- Al2As3Ga (space group #36): HSE calculated minimum vertical band gap 2.123 eV
- Ag2Co2CuRu (space group #12): r²SCAN average nearest-neighbor distance around Cu (CN = 11) 2.664 angstrom, average nearest-neighbor distance around Ru (CN = 11) 2.705 angstrom
- AlGa2O6Sc(001) surface (space group #15), 7.7 Å slab: r2SCAN+rVV10 E_vac − E_VBM 6.73 eV
- HfNbSe2Te2 (space group #8): rVV10 calculated band gap 0.00 eV
- AsS2Y3(10-10) surface (space group #164), 13.6 Å slab: GGA-PBEsol surface energy 1.34 J/m2
- BiSb5SeTe8 (space group P1), neutral Te vacancy (site 3 of 8), 30-atom cell: evGW@r2SCAN calculated width of the largest electronic gap close to E_F 0.484 eV, calculated electronic gap between occupied and empty levels 0.484 eV
- VTaO4 (space group I-4m2): PBEsol+DMFT largest screened d-shell local moment in the paramagnetic phase 1.946 Bohr magnetons, instantaneous d-shell moment (maximum over sites) 2.157 Bohr magnetons
- normal spinel Al2NiO4: AM05 ΔE_f -2.19 eV/atom [expt.: formation enthalpy = -1921 kJ/mol (298 K, Kubaschewski's thermochemical tables)]
- Al3As2Sb(10-10) surface (space group #186), 3.6 Å slab: GGA-PBEsol E_vac − E_VBM 5.08 eV
- Ba6Ni5O15 (space group R32), Pd substituting for Ni (site 2 of 3), 1 in 5: r²SCAN calculated width of the largest electronic gap close to E_F 0.697 eV, calculated electronic gap between occupied and empty levels 0.697 eV
- EuPt2 (space group #227), point defect Fe_Pt, sublattice concentration 1/16: GGA-PBEsol unit-cell edge length a 7.647 angstrom, mean dopant-site bond length (CN = 6) 2.595 angstrom, lattice volume change on a per-atom basis -0.744 %
- ordered Hf0.5Zr0.5Ga (space group #5), point defect Va_Ga^× (next to 2 Ga, 5 Hf and 2 Zr), 32-atom simulation cell: GGA-PBEsol mean density of states in a window of roughly ±0.4 eV centred on E_F 0.672 states/eV per atom